Cu2Al3 (010) surface (space group C2/m, no. 12), 13.1-Å-thick slab
functional: r²SCAN
remark: doubtful: it includes the strain energy of another functional's geometry
γ_surf: 1.14 J/m²

WMo (space group P4/mmm, no. 123), neutral missing molybdenum atom, biaxial ε_∥ = +0.75% on (001), 32 atoms/cell
functional: GGA-PBE
average outward displacement of the defect's nearest neighbors: -0.021 Å
maximum atomic displacement in the host lattice: 0.033 Å

ZnGa2S4 (space group I-42m), (101) surface, 9.3 Å film
functional: r²SCAN
E_vac − E_CBM: 4.05 eV

K2AgInCl6 (space group Fm-3m, no. 225)
functional: GGA-PBEsol
highest Gamma-point phonon wavenumber of the calculated cell: 293.5 cm-1

α-MoB2 (10-11) surface, 4.1-Å-thick slab
functional: GGA-PBEsol
work function: 4.93 eV

HfTiSSe3 (space group Pm, no. 6)
functional: PBE+D3(BJ)
D(E) averaged from about 0.4 eV below to about 0.4 eV above E_F: 0.233 states/eV per atom

Al5P4As (space group Cm, no. 8), neutral missing aluminum atom (next to 1 As and 3 P), 30-atom simulation cell
functional: HSE
remark: doubtful: the moment doesn't fit the electron count, so bands are partly filled on this k-mesh
theoretical widest band gap in the vicinity of the Fermi level: 1.054 eV
theoretical energy gap between occupied and unoccupied states: 0.000 eV
total magnetic moment per cell: 2 μB
largest atomic spin magnetic moment: 0.306 μB

CsCNO (100) surface (space group Pnma, no. 62), 3.9-Å-thick slab
functional: GGA-PBE
E_vac − E_CBM: 0.49 eV

Al (110) surface, 5.7-Å-thick slab
functional: LDA
remark: doubtful: it includes the strain energy of another functional's geometry
γ_surf: 1.10 J/m²
experiment: Al (fcc, Fm-3m): mean surface energy = 1.1 J/m²

MgSiN2 (11-20) surface (space group P3m1, no. 156), 9.3-Å-thick slab
functional: GGA-PBE
theoretical smallest direct gap: 1.677 eV
experiment: MgSiN2 (Pna21): smallest direct gap = 6.35 eV (film, optical transmittance)

W3Ge2Si4 (space group I4/mmm, no. 139), neutral missing germanium atom, 36-atom simulation cell
functional: GGA-PBE
D(E) averaged from about 0.4 eV below to about 0.4 eV above E_F: 0.286 states/eV per atom

MoReS4 (space group Cm, no. 8), atomically thin sheet, 1 layer thick
functional: PBE+D3(BJ)
ΔE_f: -0.60 eV/atom

Ag (001) surface, 6.2-Å-thick slab
functional: GGA-PBE
mean nearest-neighbour (NN) spacing: 2.903 Å
slab thickness between the outermost nuclei: 4.064 Å
separation of the closest pair of atoms: 2.903 Å

InGaMgO4 (space group R3m, no. 160), cadmium at the indium position, on 1 of 4 sublattice sites
functional: GGA-PBEsol
ΔE_sub: 2.96 eV

hexacelsian (BaAl2Si2O8) (space group P-3, no. 147), gallium at the silicon position, on 1 of 6 sublattice sites
functional: PBE+D3(BJ)
remark: doubtful: it includes the strain energy of another functional's geometry
ΔE_sub: 5.83 eV

TaS2, atomically thin sheet
functional: LDA
D(E) averaged from about 0.4 eV below to about 0.4 eV above E_F: 0.632 states/eV per atom

Pb3STe2 (space group I4/mmm, no. 139), neutral interstitial oxygen, 30-atom simulation cell, with respect to the elemental phases
functional: GGA-PBEsol
formation enthalpy: 0.71 eV

InP (110) surface, 6.2-Å-thick slab
functional: GGA-PBE
E_vac − E_CBM: 4.48 eV
experiment: electron affinity = 4.4 eV ((110) face, derived from the photoelectric threshold)

BaScO2I (100) surface (space group Cmcm, no. 63), 9.1-Å-thick slab
functional: HSEsol
theoretical E_gap: 1.49 eV

GaAlAs2 (space group P3m1)
functional: PET-OMat-S+D3(BJ) (machine-learned potential)
mean atomic volume: 22.8 Å³ per atom

Cs2Se (space group Pnma), neutral Cs vacancy (3-fold site), 24-atom cell, Cs-rich
functional: PBE+D3(BJ)
remark: doubtful: it includes the strain energy of another functional's geometry
formation enthalpy: 2.47 eV

WZ AlAs (11-20) surface, 6.0-Å-thick slab
functional: RPBE+D3
remark: doubtful: it includes the strain energy of another functional's geometry
γ_surf: 0.85 J/m²

Ti2Mo5 (100) surface (space group C2/m, no. 12), 9.8-Å-thick slab
functional: r²SCAN
D(E) averaged from about 0.2 eV below to about 0.2 eV above E_F: 0.866 states/eV per atom

InGaS2 (space group R3m, no. 160), atomically thin sheet, thickness of 2 layers
functional: vdW-DF
cleavage energy: 0.25 J/m²